According to PBE, HfZrSnSe$_6$ (space group No. 156) has a ρ$_{calc}$ of 6.227 g/cc, an average distance from each atom to its closest neighbor of 2.768 Å, a unit-cell parameter a of 4.719 Å, a c-axis length of 11.92 Å and a mean first-shell distance at the Se site of 3.149 Å.
At the PBEsol level, Li2HfF6 (space group P-31m) shows a ρ$_{calc}$ of 5.201 g/cc, an average distance from each atom to its closest neighbor of 2.003 Å, a unit-cell parameter a of 4.952 Å, a c-axis length of 4.605 Å and an average of the 6 shortest interatomic distances from the Hf site of 2.000 Å. Experiment gives Li2HfF6 (P-31m) a = 4.975, c = 4.645 Å (diffraction structure determination).
According to PBE, rutile niobium dioxide has a ρ$_{calc}$ of 5.775 g/cc, an average distance from each atom to its closest neighbor of 2.031 Å, a unit-cell parameter a of 4.960 Å, a c-axis length of 2.920 Å and an average of the 6 shortest interatomic distances from the Nb site of 2.061 Å. As measured, it has a density of 5.9 g/cm³ (rutile type) and a = 4.84 Å (rutile).
According to PBE, FeIr$_2$Ni (space group No. 123) (remark: not the ground state) has a ρ$_{calc}$ of 16.11 g/cc, an average distance from each atom to its closest neighbor of 2.601 Å, a unit-cell parameter a of 2.676 Å, a c-axis length of 7.181 Å and an average of the 12 shortest interatomic distances from the Ir site of 2.631 Å.
According to r2SCAN, AgCu (space group P4/mmm) (-1.5% uniaxial strain along [001]) has a ρ$_{calc}$ of 9.877 g/cc, an average distance from each atom to its closest neighbor of 2.705 Å, a minimum distance from Ag to its nearest neighbors of 2.705 Å, a longest Ag–X distance (X = first-shell neighbor) of 2.792 Å and a mean transverse strain ε$_{trans}$ of 0.633 %. Experimentally, unstrained AgCu (amorphous) has a density of 9.75 g/cm³ (metallic glass).
According to PBE, spinel Sc$_2$MnS$_4$ (uniaxially strained by -0.8% along [001]) has a ρ$_{calc}$ of 3.048 g/cc, an average distance from each atom to its closest neighbor of 2.455 Å, a minimum distance from Sc to its nearest neighbors of 2.583 Å, a longest Sc–X distance (X = first-shell neighbor) of 2.590 Å and a mean transverse strain ε$_{trans}$ of 0.341 %. When unstrained Sc2MnS4 (spinel, Fd-3m) is measured, the density is 3.03 g/cm³ (X-ray density, X-ray diffraction).
At the PBE level, hexagonal germanium dioxide shows a ρ$_{calc}$ of 4.047 g/cc, an average distance from each atom to its closest neighbor of 1.765 Å, a unit-cell parameter a of 5.080 Å, a c-axis length of 5.762 Å and an average of the 4 shortest interatomic distances from the Ge site of 1.768 Å. As measured, it has a density of 4.228 g/cm³ (α-quartz type, 298 K) and a = 4.987, c = 5.652 Å (alpha-quartz type, 300 K, diffraction).
According to PBE+D3(BJ), Cd2ZnBr6 (space group P-3m1) has a ρ$_{calc}$ of 5.114 g/cc, an average distance from each atom to its closest neighbor of 2.744 Å, a unit-cell parameter a of 3.907 Å, a c-axis length of 18.91 Å and an average of the 3 shortest interatomic distances from the Br site of 2.744 Å.